{"formula": "triclinic intermetallic Au2Cu13", "sg": "P-1", "case": "Pd_{Au} defect, 1 of 4 replaced", "xc": "r²SCAN", "lattice constant a [Å]": 5.770, "lattice constant b [Å]": 5.810, "lattice constant c [Å]": 6.344, "mean distance from the doped site to its 12 nearest neighbours [Å]": 2.614, "change in volume per atom [%]": -0.772}
{"formula": "orthorhombic In4GaN5 (indium gallium nitride)", "sg": "Imm2", "experiment": "Ga0.2In0.8N (alloy, P63mc): band gap = 0.98 eV (film, 10 K, photoluminescence)", "xc": "HSE", "computed widest gap near the Fermi level [eV]": 0.793, "computed gap between filled and empty levels [eV]": 0.793}
{"formula": "cubic intermetallic Ir7Co", "sg": "Fm-3m", "case": "Mn_{Co} defect, 1 of 4 replaced", "xc": "mTASK", "density of states within about 0.4 eV of the Fermi level [states/eV per atom]": 0.765, "spin polarisation near the Fermi level [%]": -2.64, "largest spin moment on one atom [μB]": 4.237}
{"formula": "tetragonal Hf4N5 (hafnium nitride)", "sg": "I4/m", "case": "V_{Hf}⁰ defect, cell size N_atoms = 36", "xc": "HSE", "density of states within about 0.4 eV of the Fermi level [states/eV per atom]": 0.000}
{"formula": "hexagonal LaRhP (lanthanum rhodium phosphide)", "sg": "P6_3/mmc", "xc": "PET-OMat-S (machine-learned potential)", "bulk modulus [GPa]": 112}
{"formula": "In5N2PAs2", "sg": "R3m", "case": "(11-20) surface, 7.9 Å film", "xc": "GGA-PBEsol", "computed band gap [eV]": 0.56}
{"formula": "orthorhombic intermetallic Cr5Al (010)", "sg": "Cmmm", "case": "d_slab = 12.1 Å", "xc": "GGA-PBEsol", "remark": "doubtful", "surface energy [J/m2]": 3.43}
{"formula": "InGa4P2As3", "sg": "I-4m2", "case": "Pb substituting for Ga (next to 4 As), 1 in 20", "xc": "r²SCAN", "remark": "doubtful: the k-mesh, or the interpolation on it, may be too coarse", "mean distance from the doped site to its 4 nearest neighbours [Å]": 2.718}